First-principles data

Zr3HfC3N in R3m, No. 160 by r2SCAN => total magnetic moment per atom 0.00 Bohr magnetons per atom
Lu2Te3 in R-3m, No. 166 by r2SCAN+rVV10 => density 7.43 g cm⁻³, formation energy with respect to competing phases 72 meV/atom, cohesive energy (E_coh) 4.82 eV atom⁻¹ [experimental value: Lu2Te3 (orthorhombic, Fddd): density = 7.8 g/cm³ (298 K)]
Cu2Y in Imma, No. 74 by r2SCAN => density 6.78 g cm⁻³, formation energy with respect to competing phases -27 meV/atom, cohesive energy (E_coh) 4.21 eV atom⁻¹, N(EF) 0.61 per eV per atom
AlScCs2S4 in C2, No. 5 by HSE06 => computed Eg^dir 4.00 eV, density 2.85 g cm⁻³
CuBaTeO4 in Cc, No. 9 by r2SCAN+rVV10 => ΔEf -1.63 eV atom⁻¹
Bi7Au2U in P-3m1, No. 164 by r2SCAN => cell volume per atom 32.9 A^3/atom
Mn5Si3C in P63/mcm, No. 193 by LDA (remark: the magnetic order is undecided) => total magnetic moment per atom 0.05 Bohr magnetons per atom
MnTiH4 in R-3m, No. 166 by r2SCAN => computed VBM–CBM gap 0.00 eV
ZrHfLiN3 in R-3m, No. 166 by r2SCAN => density 7.78 g cm⁻³
SrBa2Te4 in C2/m, No. 12 by HSE06 => computed VBM–CBM gap 1.53 eV
bowieite (Rh2S3) by HSE06 => computed Eg^dir 1.15 eV [experimental value: band gap = 0.8 eV (300 K, thermal activation)]
V4NaO10 in P21/m, No. 11 by r2SCAN+U => computed VBM–CBM gap 0.37 eV
Ga3NiZr2 in Cm, No. 8 by r2SCAN => computed VBM–CBM gap 0.00 eV
Ni3Ba4O9 in P-6m2, No. 187 by r2SCAN+U => cell volume per atom 14.4 A^3/atom
PdP2O6 in Pmna, No. 53 by PBE => cell volume per atom 14.5 A^3/atom [experimental value: volume = 13.41 Å³/atom (diffraction)]
Na7Mn2Cl9F2 in Immm by r2SCAN+U => density 2.44 g cm⁻³, formation energy with respect to competing phases 40 meV/atom
Ni7As in Fm-3m, No. 225 by PBE => total magnetic moment per atom 0.31 Bohr magnetons per atom
Ca2CN2Cl2 in C2/m, No. 12 by r2SCAN => total magnetic moment per atom 0.00 Bohr magnetons per atom
CuYbP in P-62m, No. 189 by r2SCAN => density 8.86 g cm⁻³, cohesive energy (E_coh) 4.05 eV atom⁻¹, N(EF) 0.11 per eV per atom
MgKBrCl2 in P4/mmm, No. 123 by r2SCAN => total magnetic moment per atom 0.00 Bohr magnetons per atom
ZnCuGd2 in Fm-3m, No. 225 by PBE => total magnetic moment per atom 0.00 Bohr magnetons per atom
TcMoO5 in Pnma, No. 62 by r2SCAN+U => total magnetic moment per atom 0.00 Bohr magnetons per atom
Ni4O5 in P-3m1, No. 164 by r2SCAN => density 5.70 g cm⁻³, formation energy with respect to competing phases 147 meV/atom, cohesive energy (E_coh) 4.63 eV atom⁻¹, N(EF) 0.36 per eV per atom
Rh4Mn3Sb in I4/mmm, No. 139 by r2SCAN => total magnetic moment per atom 1.76 Bohr magnetons per atom